Simulation summary

According to r2SCAN, a neutral tungsten interstitial (Wᵢ) in 2H-WSSe (24-atom cell, from the pure elements) (remark: doubtful: it includes the strain energy of another functional's geometry) has a ΔEf of 4.5 eV.
According to optB88-vdW, a two-dimensional crystal of ZrSn₃Se₈ [P3̄m1] (1 layer) has a formation energy per atom of -0.4 eV atom⁻¹.
At the PBEsol level, Hf₃WO₈ [P4̄m2] shows a V/N of 11 A^3/atom.
At the PBE level, the (100) surface plane of rutile-type SiO₂ (8.5 Å film) shows a calculated smallest direct gap of 4.556 eV. In experiments on bulk SiO2 (P42/mnm), the optical gap is 8.75 eV (single crystal, 290 K, optical absorption threshold).
At the PW91 level, a neutral silicon vacancy (Vac_Si) (next to 2 Mo, 5 Si, 2 V and 1 W) in VWMo₂Si₈ [I4̄m2] (24-atom cell) shows a density of states within about 0.4 eV of the Fermi energy of 0.462 states/eV per atom.
According to rev-vdW-DF2, the (100) surface of IrPt [C2/m] (18.0 Å film) has a density of states within about 0.2 eV of the Fermi energy of 1.359 states/eV per atom.
According to PBE, GaAl4P5 [I-4] (remark: doubtful: it includes the strain energy of another functional's geometry) has a formation energy per atom of -0.6 eV atom⁻¹.
According to LDA, a two-dimensional crystal of ZrSnS₄ [C2/m] (3 layers) has a density of states within about 0.2 eV of the Fermi energy of 0.144 states/eV per atom.